Calculated properties

PBE run on GeHScSr (P6̄m2, #187) finished: B_0 = 49 GPa
r²SCAN run on Se₄SnZr (P2/m, #10) (remark: doubtful: the k-mesh, or the interpolation on it, may be too coarse) finished: mean density of states in a window of roughly ±0.2 eV centred on E_F = 0.167 states/eV per atom
PBEsol run on In₃SSe₂, 2D sheet (remark: doubtful) finished: electron affinity χ = 4.49 eV
PET-OMAD-S (machine-learned potential) run on IrAl3 (Pm-3m) finished: ΔE_f = -0.46 eV/atom
PBE run on Al₃AsP₂ (P3m1, #156) finished: mean atomic volume = 21.8 Å^3/atom
PET-MAD-S 1.6 (machine-learned potential) run on BiGaGe₂Te₅ (P3m1, #156) (remark: doubtful: it includes the strain energy of another functional's geometry) finished: ΔE_f = -0.15 eV/atom
WC run on YPb3 (Pm-3m) finished: mean atomic volume = 27.8 Å^3/atom [experiment: volume 28.05 Å³/atom (diffraction)]
PET-MAD-S 1.6 (machine-learned potential) run on Cs2BiSbTe4 (C2/m) finished: B_0 = 25 GPa
MACE-MPA-0 (machine-learned potential) run on ordered InGa₀.₅Al₀.₅Se₃ (Cm, #8) finished: lowest ω_opt(Γ) (< 0 if imaginary) = 35.04 1/cm
PET-OMat-S (machine-learned potential) run on BaBi₂Ca₂ (P3̄m1, #164) finished: mean atomic volume = 41.6 Å^3/atom
r²SCAN run on perovskite-type NbO₃Rb (Amm2, #38) finished: ΔE_f = -2.75 eV/atom
PBE run on Ta4NbCrC4 (C2/m) finished: mean atomic volume = 12.5 Å^3/atom
r²SCAN run on WSSe, sheet, +1.6% biaxial strain in its plane (remark: doubtful) finished: ionization potential (IP) = 5.89 eV
SevenNet-0 (machine-learned potential) run on Pb2TiHfO6 (P4/mmm) finished: ΔE_f = -2.44 eV/atom
PET-OMAD-S (machine-learned potential) run on NaMgAs (P4/nmm), at 0.5 GPa finished: mean atomic volume = 22.4 Å^3/atom [experiment: NaMgAs (P4/nmm) at ambient pressure: volume 23.18 Å³/atom (diffraction)]
PBEsol run on NbMoAl6 (Cmmm) finished: mean density of states in a window of roughly ±0.2 eV centred on E_F = 0.399 states/eV per atom, Hill shear modulus = 96.34 GPa, Young's modulus (Voigt–Reuss–Hill average) = 235.1 GPa, Poisson's ratio (Voigt–Reuss–Hill average) = 0.220, aggregate compressional wave velocity V_P = 7.496 km s⁻¹, aggregate shear-wave velocity V_S = 4.490 km s⁻¹
MACE-MPA-0 (machine-learned potential) run on CIn₂KSb (P4mm, #99), +3% equibiaxial strain in (001) finished: E_strained − E_unstrained = 8.452 meV/atom, average of the two in-plane principal stresses (tension taken as positive) = 1.546 GPa
PBEsol run on Al₂CoNi (P4/mmm, #123), +1% equibiaxial strain in (001) finished: cell parameter a = 2.855 Å, lattice constant c = 5.678 Å, mass per unit volume = 6.155 g cm⁻³, mean nearest-neighbour (NN) spacing = 2.463 Å, smallest first-neighbour distance of nickel = 2.479 Å, maximum distance from Ni to its first-shell neighbors = 2.479 Å
PET-OMat-S (machine-learned potential) run on Al₃As₈Nb₃ (P6̄, #174) finished: lowest ω_opt(Γ) (< 0 if imaginary) = -119.9 1/cm
PBEsol run on wurtzite GaN (P6₃mc, #186), -1% axial strain in the [0001] direction finished: cell parameter a = 3.188 Å, lattice constant c = 5.132 Å, mass per unit volume = 6.157 g cm⁻³, mean nearest-neighbour (NN) spacing = 1.943 Å, smallest first-neighbour distance of gallium = 1.943 Å, maximum distance from Ga to its first-shell neighbors = 1.943 Å [experiment: unstrained GaN (P63mc): density 6.095 g/cm³; unstrained GaN (wurtzite, P63mc): a = 3.189, c = 5.186 Å (quoted experimental value)]
PBE run on Al₂NiRu (P4/mmm, #123), shear strain of +1.5% between the [100] and [001] directions (remark: without LO-TO splitting) finished: highest phonon wavenumber at q = 0 (without LO–TO splitting) = 373 1/cm
PET-OMAD-S (machine-learned potential) run on trigonal Te, -0.75% axial strain in the [112̄0] direction (remark: without LO-TO splitting) finished: highest phonon wavenumber at q = 0 (without LO–TO splitting) = 131 1/cm [experiment: unstrained Te (crystalline tellurium (helical chains), P3121): highest zone-centre phonon 144 cm⁻¹ (Raman spectroscopy)]
revTPSS run on MoN₂Si (P4/mmm, #123) finished: mean density of states in a window of roughly ±0.2 eV centred on E_F = 0.554 states/eV per atom, Fermi velocity averaged over the Fermi surface = 5.966 10⁵ m/s
PET-OMat-S (machine-learned potential) run on ordered In₀.₅Ga₀.₅P₀.₅Sb₀.₅ (R3m, #160) finished: mean atomic volume = 28.1 Å^3/atom